Computed values

YSi2TaO8 (space group I-4m2); PBE; directional harmonic mean hole mass ⟨1/mh*⟩⁻¹: 2.529 mₑ
antimony triselenide (space group Pnma), sheet, 1L nanosheet; r²SCAN+rVV10; ionization potential: 5.35 eV [measured: Sb2Se3 (orthorhombic, Pbnm setting, Pnma): ionisation energy 5.13 eV ((100) face, XPS valence band edge and secondary electron cut-off)]